Calculated properties

NaMgGa(SO4)3 in R3c
functional: HSE06
calculated least direct gap: 5.86 eV
calculated band gap with spin-orbit coupling: 5.86 eV

KTl in Cmce
functional: HSE06
calculated least direct gap: 0.48 eV
calculated band gap with spin-orbit coupling: 0.29 eV
calculated least direct gap with spin-orbit coupling: 0.29 eV

Mg(NO3)2 in Pca21
functional: HSE06
calculated least direct gap: 5.73 eV
calculated band gap with spin-orbit coupling: 5.71 eV

Ca₂CuF₈ in C2/m
functional: HSE06
calculated least direct gap: 1.54 eV

Dy₃GaS₆ in Cmc2₁
functional: HSE06
remark: 4f levels left out
calculated least direct gap: 3.07 eV
observed: band gap = 2.8 eV (powder, optical absorption edge)

EuFHO in C2/m
functional: HSE06
calculated least direct gap: 1.92 eV

Ca₂MnO₆Rh in P2₁/m
functional: HSE06
calculated least direct gap: 1.09 eV

Cl₈InTi₂ in C2/m
functional: HSE06
calculated least direct gap: 0.30 eV

EuMg(CO3)2 in R-3
functional: HSE06
calculated least direct gap: 3.35 eV

BaBiCl₆Li in P312
functional: HSE06
calculated least direct gap: 4.92 eV
calculated band gap with spin-orbit coupling: 3.70 eV
calculated least direct gap with spin-orbit coupling: 3.71 eV

Pu6VO12 in R-3
functional: HSE06
calculated least direct gap: 0.36 eV

K₅PaSe₅ in C2/m
functional: HSE06
calculated least direct gap: 2.67 eV
calculated band gap with spin-orbit coupling: 2.38 eV
calculated least direct gap with spin-orbit coupling: 2.38 eV